Calculated properties

* hexagonal diamond Sn [P63/mmc], (0001) surface, 7.7 Å film, hydrogen-capped: GGA-PBE electron affinity 4.6 eV
* 1T-HfS2, sheet, 3-layer: optB88-vdW electron affinity 5.4 eV
* GeS, sheet: DFT-LDA electron affinity 3.5 eV
* (1 0 0)-oriented Si2CGe surface [#31], 9.7 Å thick film: DFT-LDA electron affinity 4.8 eV
* (0 1 0)-oriented Al4P2AsSb surface [#8], 4.1 Å thick film: r2SCAN+rVV10 electron affinity 3.7 eV
* (1 1 0)-oriented Ba2YNbO6 surface [#225], 11.9 Å thick film: r²SCAN electron affinity 2.4 eV
* (11-20)-oriented InAl2N3 surface [#156], 4.9 Å thick film: r²SCAN electron affinity 4.0 eV
* (1 1 0)-oriented HfSiO4 surface [#141], 4.6 Å thick film: HSE06@PBE electron affinity 3.3 eV
* (11-20)-oriented Ga2AlBAs4 surface [#156], 9.6 Å thick film: GGA-PBEsol electron affinity 4.2 eV
* (1 0 0)-oriented ZrO2 surface [#29], 10.6 Å thick film: HSE06@PBE electron affinity 2.7 eV [lab value: ZrO2 (phase not stated): electron affinity = 2.5 eV]
* WS2 [#194], sheet, 4-layer: DFT-LDA electron affinity 4.4 eV [lab value: WS2 (R3m): electron affinity = 3.62 eV (film, 1 layer, inverse photoemission with UPS)]
* (0 0 1)-oriented InI surface [#63], 11.7 Å thick film: BLYP electron affinity 3.3 eV
* (0001)-oriented Lu2O3 surface [#164], 16.9 Å thick film: GGA-PBEsol electron affinity 2.6 eV [lab value: Lu2O3 (Ia-3): electron affinity = 2 eV]
* 3R-MoSSe [R3m], sheet, 1 layer: PBE+D3(BJ) (remark: doubtful) electron affinity 4.3 eV
* InTe [#160], sheet, 3-layer: GGA-PBE (remark: doubtful) electron affinity 4.1 eV
* ordered W0.5Mo0.5Te2 [#8], sheet, 4-layer: DFT-LDA (remark: doubtful) electron affinity 4.2 eV
* (11-20)-oriented PbCdSe2 surface [#166], 8.3 Å thick film: PW91 electron affinity 3.8 eV
* (0 1 0)-oriented ZrGeO4 surface [#65], 16.9 Å thick film: HSE06@PBE electron affinity 5.7 eV
* (1 1 0)-oriented zinc blende ZnO surface, 11.3 Å thick film: DFT-LDA electron affinity 5.2 eV [lab value: ZnO (P63mc): electron affinity = 4.42 eV (photoemission ionisation energy minus band gap)]
* MgSn2GeO4, sheet: SCAN (remark: doubtful) electron affinity 2.8 eV
* (10-10)-oriented wurtzite MgO surface [#186], 8.6 Å thick film: DFT-LDA electron affinity 2.9 eV [lab value: MgO (Fm-3m): electron affinity = 1 eV]
* Nb2O5 [Pmmn], (010) surface, 12.9 Å film: BLYP electron affinity 4.3 eV [lab value: Nb2O5 (phase not stated): electron affinity = 4.25 eV]
* ordered Sn0.5Ge0.5Se [#26], sheet, 3-layer: DFT-LDA (remark: doubtful) electron affinity 4.6 eV
* Lu2Si2O7 [C2/m], (110) surface, 16.0 Å film: GGA-PBE electron affinity 2.5 eV